DFT results

| compound | symmetry | case | method | remark | EA [eV] | experiment |
|---|---|---|---|---|---|---|
| wurtzite InAs(11$\bar{2}$0) | No. 186 | 4.3 Å film | HSEsol | - | 3.37 | InAs (cubic, F-43m): electron affinity 4.9 eV |
| trigonal ordered Cd$_{0.5}$Zn$_{0.5}$Te(11$\bar{2}$0) | No. 156 | 4.4 Å film | DFT (LDA) | - | 3.50 | - |
| tetragonal Ge1 Sc2 Te4(1 0 0) | No. 119 | 8.7 Å film | DFT-PBE | - | 4.13 | - |
| monoclinic S2 Se1 Zr1 | No. 6 | free-standing 2D crystal, 1 layer | r2SCAN+D3(BJ) | doubtful | 4.75 | - |
| monoclinic Al2 Ga1 P3(0 1 0) | No. 9 | 11.7 Å film | HSE06@PBE | - | 4.15 | - |
| orthorhombic Cd1 Cl2(0 0 1) | No. 58 | 9.7 Å film | DFT (LDA) | - | 5.36 | - |
| rock salt AgCl(0 0 1) | - | 11.2 Å film | DFT-PBE | - | 4.49 | AgCl (Fm-3m): electron affinity 3 eV |
| hexagonal diamond Si | P63/mmc | (0001) surface, 15.9 Å film, hydrogen-capped | DFT-PBE | - | 3.86 | - |
| fergusonite YNbO$_4$(0 1 0) | No. 15 | 16.4 Å film | DFT-PBEsol | - | 3.82 | - |
| Br1 Cl3 Mg1 Zn1 | - | free-standing 2D crystal | DFT-PBEsol | - | 3.33 | - |
| W2SSe3 | C2/m | sheet, 2 layers | r2SCAN+D3(BJ) | - | 3.92 | - |
| monoclinic Ag3 Br4 Li1(0 1 0) | No. 12 | 6.1 Å film | DFT-PBE | - | 4.17 | - |
| SnSi3 | Fmm2 | (010) surface, 19.2 Å film, hydrogen-capped | DFT-PBE | - | 3.89 | - |
| trirutile ZnSb$_2$O$_6$(1 0 0) | - | 4.7 Å film | rev-vdW-DF2 | - | 6.54 | - |
| tetragonal ordered Cs$_{0.5}$Rb$_{0.5}$Cl(1 1 0) | No. 123 | 6.7 Å film | PBE+D3(BJ) | - | 1.14 | - |
| β-Ga$_2$O$_3$(1 0 0) | No. 12 | 5.9 Å film | PBE+D3(BJ) | - | 4.57 | electron affinity 4 eV (single crystal, (100) face, photoemission spectroscopy) |
| cubic Ca1 Cl2(1 1 0) | No. 225 | 11.7 Å film | rev-vdW-DF2 | - | 2.02 | - |
| Mo1 S2 | - | Fe dopant on a Mo site in a sheet, 25% Fe | DFT (LDA) | - | 5.12 | - |
| monoclinic As2 Se3 | No. 12 | free-standing 2D crystal, 4 layers | rev-vdW-DF2 | - | 4.57 | - |
| alpha-PbO2-type SnO2 | Pbcn | (100) surface, 7.1 Å film | DFT-PBEsol | - | 6.64 | SnO2 (P42/mnm): electron affinity 4.8 eV |
| orthorhombic Cl1 Ga1 Te1 | No. 58 | free-standing 2D crystal, 2 layers | HSE06@PBE | - | 4.04 | - |
| chalcopyrite ZnGeAs$_2$(1 1 0) | - | 8.1 Å film | optB86b-vdW | - | 4.68 | ZnGeAs2 (chalcopyrite, I-42d): electron affinity 4.2 eV |
| rhombohedral Bi2 Ge1 Te4 | No. 166 | free-standing 2D crystal, 2 layers | DFT-PBE | - | 4.21 | - |
| Al1 N1(10$\bar{1}$0) | - | 13.5 Å film | DFT-PBEsol | - | 3.02 | Al1 N1 (wurtzite, P63mc): electron affinity 1.9 eV (298 K) |